DFT results

Sr5Ga6O14 (P21/c, No. 14) by DFT (r2SCAN) => volume 14.5 Å³/atom
K2CdSnTeSeS2 (Cc, No. 9) by r2SCANh => volume 32.0 Å³/atom
TbPd2PtB (P4mm, No. 99) by DFT (r2SCAN) => volume 15.7 Å³/atom
cubic HfV2O7 (Pa-3, No. 205) by r2SCAN+U+rVV10 => volume 17.3 Å³/atom [experiment: volume 16.77 Å³/atom (diffraction)]